We ran r²SCAN on orthorhombic ordered BaSe<sub>0.25</sub>Te<sub>0.75</sub> (Pmmm) (remark: without LO-TO splitting) and found that its highest Γ-point phonon frequency is 121 cm⁻¹.

We ran r2SCAN+rVV10 on InCu (P63/mmc) and found that its cell volume per atom is 18 Å³ per atom.

We ran SevenNet-0+D3(BJ) (machine-learned potential) on rhombohedral MgAl<sub>2</sub>GeO<sub>6</sub> (R3) and found that its wavenumber of the lowest-lying optical phonon at the Brillouin zone centre (negative if imaginary) is 233.5 cm⁻¹.

When tetragonal Ca<sub>3</sub>Al<sub>2</sub>O<sub>6</sub> (I4/mmm) is calculated with r2SCAN+D3(BJ), the cell volume per atom is 11 Å³ per atom. Measurements on Ca3Al2O6 (Pm-3m) find a volume of 13.43 Å³/atom (diffraction).

We ran PET-OMAD-S+D3(BJ) (machine-learned potential) on tetragonal CdCN<sub>2</sub> (I-42d) (remark: doubtful: it relaxed to a cell whose proportions differ from the given one's by over 8%) and found that its wavenumber of the lowest-lying optical phonon at the Brillouin zone centre (negative if imaginary) is 24.97 cm⁻¹.

We ran LDA on orthorhombic Rb<sub>2</sub>TlSbO<sub>4</sub> (Imm2) (in the unit cell of Rb<sub>2</sub>TlPO<sub>4</sub>) and found that its calculated E<sub>g</sub> is 2.7 eV.

We ran LAK on hexagonal YAgAl (P-62m) and found that its DOS within ~0.2 eV of E<sub>F</sub> is 0.553 states/eV per atom.

When hexagonal InN (P-6m2) is calculated with LDA, the wavenumber of the lowest-lying optical phonon at the Brillouin zone centre (negative if imaginary) is 192.2 cm⁻¹.

When triclinic ZnTlAlSe<sub>3</sub>Te (P1) (-1% isotropic strain within the (001) plane) is calculated with GGA-PBEsol (remark: without LO-TO splitting), the highest Γ-point phonon frequency is 351 cm⁻¹.

When ScAlN2 (P-4m2) (-1% biaxial strain in the (001) plane) is calculated with GGA-PBEsol, the wavenumber of the lowest-lying optical phonon at the Brillouin zone centre (negative if imaginary) is 262.3 cm⁻¹, the lattice thermal conductivity (κ<sub>xx</sub> + κ<sub>yy</sub> + κ<sub>zz</sub>)/3 at room temperature is 85.61 W m⁻¹ K⁻¹, the phonon thermal conductivity κ<sub>ph</sub> in the plane normal to c at room temperature is 99.89 W m⁻¹ K⁻¹, the c-axis component of the lattice thermal conductivity tensor at room temperature is 57.06 W m⁻¹ K⁻¹ and the mean κ<sub>lat</sub> of the monoisotopic crystal at room temperature is 85.67 W m⁻¹ K⁻¹.

When rhombohedral CaCP<sub>2</sub> (R-3m) is calculated with GGA-PBEsol, the hole effective mass (harmonic mean over directions) is 0.209 m0, the elastic stiffness coefficient c<sub>11</sub> is 35.87 GPa, the elastic stiffness coefficient c<sub>12</sub> is 27.79 GPa, the elastic stiffness coefficient c<sub>13</sub> is 29.42 GPa and the elastic stiffness coefficient c<sub>33</sub> is 67.54 GPa.

When monoclinic AgAuCl<sub>4</sub> (C2/c) is calculated with HSE06+D3(BJ), the calculated E<sub>g</sub> is 2.0 eV.

We ran GGA-PBEsol on Hf3TiRh2 (P4/mmm) and found that its cell volume per atom is 17 Å³ per atom.

We ran GGA-PBEsol on orthorhombic NbMo<sub>7</sub> (Cmmm) and found that its wavenumber of the lowest-lying optical phonon at the Brillouin zone centre (negative if imaginary) is 161.1 cm⁻¹, its electron-phonon coupling parameter is 0.343 and its electron mean free path λ (300 K) is 14.94 nm.

We ran PET-OMAD-S (machine-learned potential) on orthorhombic ordered Hf<sub>0.5</sub>Zr<sub>0.5</sub>Ga (Amm2) (remark: without LO-TO splitting) and found that its highest Γ-point phonon frequency is 247 cm⁻¹.

When cubic MnPdNi<sub>4</sub> (F-43m) is calculated with mBEEF, the net magnetic moment μ is 1.1 μB/atom.

When Ga3AlAs4 (P3m1) is calculated with HSE, the cell volume per atom is 23 Å³ per atom.

We ran HSE on monoclinic Sn<sub>3</sub>Se<sub>2</sub>I<sub>2</sub> (C2/m) and found that its cell volume per atom is 37 Å³ per atom.

When YPtAl (P-62m) is calculated with HSE, the calculated E<sub>g</sub> is 0.0 eV.

We ran vdW-DF3-opt1 on rhombohedral ordered Mg<sub>0.4</sub>Cd<sub>0.6</sub>Se<sub>0.2</sub>Te<sub>0.8</sub> (R3m) (+2.4% isotropic strain within the (10-10) plane) and found that its calculated E<sub>g</sub> (direct) is 0.324 eV.

When RuAl3 (Pm-3n) is calculated with r²SCAN, the cell volume per atom is 14 Å³ per atom.

When orthorhombic Cs<sub>2</sub>K<sub>2</sub>TiTe<sub>4</sub> (C222) is calculated with r²SCAN, the average electronic part of the relative permittivity is 3.239 and the direction-averaged n(0) is 1.800.

When orthorhombic Ta<sub>3</sub>CN<sub>2</sub> (Amm2) is calculated with PET-OMat-S (machine-learned potential) (remark: without LO-TO splitting), the highest Γ-point phonon frequency is 727 cm⁻¹.

We ran r²SCAN on Rb2Zn2AsSb (P-6m2) (on the lattice of K2Zn2AsSb) (remark: doubtful: the gap is so narrow that the bands may be crossed or inverted) and found that its calculated E<sub>g</sub> is 0.1 eV.